DFT results

Within HISS, Sn6SiO8 (F-43m, No. 216) (under 5 GPa) is found to have a mean atomic volume of 16.8 A^3/atom. In the lab, Sn6SiO8 (P63mc) at ambient pressure shows a volume of 18.77 Å³/atom (diffraction).
Ti6Al2N (titanium aluminum nitride) (Fm-3m, No. 225) was studied in r²SCAN, where its mean atomic volume equals 15.1 A^3/atom.
Within PBEsol, RbKZn2Bi2 intermetallic (P-3m1, No. 164) is found to have a mean atomic volume of 34.0 A^3/atom.
Within r²SCAN, Ta4GeSn3 (Cm, No. 8) is found to have a mean atomic volume of 19.2 A^3/atom.
Within GAM, Pt2CuAl intermetallic (Fm-3m, No. 225) is found to have a mean atomic volume of 14.2 A^3/atom.
SrClI (P3m1) was studied in r2SCAN+rVV10, where its mean atomic volume equals 37.2 A^3/atom.
Within r2SCAN+rVV10, ZrCoZnIn (F-43m) is found to have a mean atomic volume of 16.0 A^3/atom.
TaNi (P4/nmm) (+1.5% biaxial strain in the (001) plane) was studied in LDA, where its mean atomic volume equals 14.0 A^3/atom.
Within LDA, Ca2PdInN (calcium palladium indium nitride) (P4/mmm, No. 123) is found to have a mean atomic volume of 18.6 A^3/atom.
Cu3Au-type NbIr3 (+1% axial strain in the [110] direction) was studied in PBEsol, where its mean atomic volume equals 14.7 A^3/atom. In experiments on unstrained NbIr3 (Pm-3m), the volume is 14.75 Å³/atom (diffraction).
Within HSE06, Rb2N3I (P4/mbm, No. 127) is found to have a mean atomic volume of 27.4 A^3/atom.
Co2Fe3 intermetallic (C2/m, No. 12) ((001) plane strained biaxially by +2.4%) was studied in HSE06, where its mean atomic volume equals 12.3 A^3/atom.
Ga4Se3Te3 (Cm, No. 8) was studied in r2SCAN+D3(BJ), where its mean atomic volume equals 27.3 A^3/atom.
Within r²SCAN, Ca2Pd3Ga intermetallic (R-3m, No. 166) is found to have a mean atomic volume of 18.7 A^3/atom.
Ga2AlN3 (gallium aluminum nitride) (I-4m2, No. 119) was studied in PBEsol, where its mean atomic volume equals 11.1 A^3/atom.
Within LDA, HfTiGe2O8 (I-4, No. 82) (under 8 GPa) is found to have a mean atomic volume of 9.3 A^3/atom.